First-principles data

Crystal & Space group & Functional & Energy of formation [eV per atom] & observed \\
\hline
PuAu2Br6 & C2/c, monoclinic & r²SCAN+rVV10 & -0.9 & - \\
Rh4La2Ge3Si & P-4m2, tetragonal & r2SCAN & -1.0 & - \\
LiKO & Pnma, orthorhombic & r2SCAN & -1.6 & - \\
Rh2HfSr & P4/mmm, tetragonal & r2SCAN & -0.6 & - \\
Co2YBaO5 & P1, triclinic & r²SCAN+U & -2.4 & Co2YBaO5 (P4/mmm): formation enthalpy = -2044 kJ/mol, or -2.354 eV per atom (with 5.018 oxygen atoms per formula unit, at 298 K, by solution calorimetry) \\
SiPBr & Pmn21 & r²SCAN+rVV10 & -0.5 & - \\
Cu2Cs2Te3 & P-1, triclinic & r²SCAN+rVV10 & -0.6 & - \\
Al2Zn2Ni3 & R-3m, rhombohedral & r2SCAN & -0.4 & - \\
WPdPt2 & P4/mmm & r2SCAN & -0.3 & - \\
Ru2Sc3Ca & P4/mmm, tetragonal & r2SCAN & -0.4 & - \\
NaFrS & P4/nmm, tetragonal & r²SCAN+rVV10 & -1.3 & - \\
AgBa4AsI2 & P2/m, monoclinic & r²SCAN+rVV10 & -1.3 & - \\
Pt2Pd3Fe3 & Pmmm, orthorhombic & r2SCAN & -0.2 & - \\
Heusler GaCu2Sc & - & r2SCAN & -0.4 & - \\
CuSc2Y & Pnma, orthorhombic & r2SCAN & -0.1 & - \\
Ag5AsO4F2 & Amm2, orthorhombic & r2SCAN & -0.9 & - \\